First-principles data

NdLaCo10 [Pmmm] (-1.5% biaxial strain in the (100) plane) was studied in MACE-MPA-0 (machine-learned potential), where its mean atomic volume equals 14.2 Å^3/atom.
Within SevenNet-l3i5 (machine-learned potential), Ge2Sn [No. 156] is found to have a mean atomic volume of 27.2 Å^3/atom.
Within SevenNet-l3i5 (machine-learned potential), Sr2ScReO6 [No. 225] (+0.75% isotropic strain within the (001) plane) is found to have a mean atomic volume of 13.4 Å^3/atom.
Within PBE+D3(BJ), Zr2I3Br3 [No. 6] (external pressure of 1.5 GPa) is found to have a mean atomic volume of 31.0 Å^3/atom.
GeSi7C8 [No. 156] (ε_[0001] = +1%, uniaxial) was studied in GFN1-xTB (tight binding), where its mean atomic volume equals 11.5 Å^3/atom.
W3VSSe7 [No. 156] was studied in PBE+D3(BJ), where its mean atomic volume equals 19.4 Å^3/atom.
ilmenite-type LiNbO3 [R-3] (at 8 GPa) was studied in PBEsol, where its mean atomic volume equals 10.2 Å^3/atom. Experimentally, LiNbO3 (R-3) at ambient pressure has a volume of 11.26 Å³/atom (diffraction).
alpha-GeTe [R3m] (-0.5% biaxial strain in the (11-20) plane) was studied in PBE, where its mean atomic volume equals 28.6 Å^3/atom. In the lab, unstrained GeTe (Fm-3m) shows a volume of 26.81 Å³/atom (diffraction).
Within LDA, MgZnO2 [No. 115] (-0.5% isotropic strain within the (001) plane) is found to have a mean atomic volume of 11.5 Å^3/atom.
Ga2CO [No. 156] (external pressure of 10 GPa) was studied in PBEsol, where its mean atomic volume equals 11.8 Å^3/atom.
PdNi3SiGe3 [Pm] was studied in PBEsol, where its mean atomic volume equals 13.5 Å^3/atom.
GeBi2SeTe3 [No. 44] was studied in r²SCAN, where its mean atomic volume equals 33.4 Å^3/atom.
Within r²SCAN, Zr3SiO8 [No. 10] (external pressure of 10 GPa) is found to have a mean atomic volume of 11.1 Å^3/atom.
CuNi [No. 187] was studied in EAM (force field), where its mean atomic volume equals 11.5 Å^3/atom.
HfTaC2 [No. 123] was studied in AM05, where its mean atomic volume equals 11.5 Å^3/atom.
KO3Br [No. 160] (ε_[1-100] = +2.4%, uniaxial) was studied in r²SCAN+D3(BJ), where its mean atomic volume equals 16.5 Å^3/atom. In experiments on unstrained KO3Br (R3m), the volume is 16.95 Å³/atom (diffraction).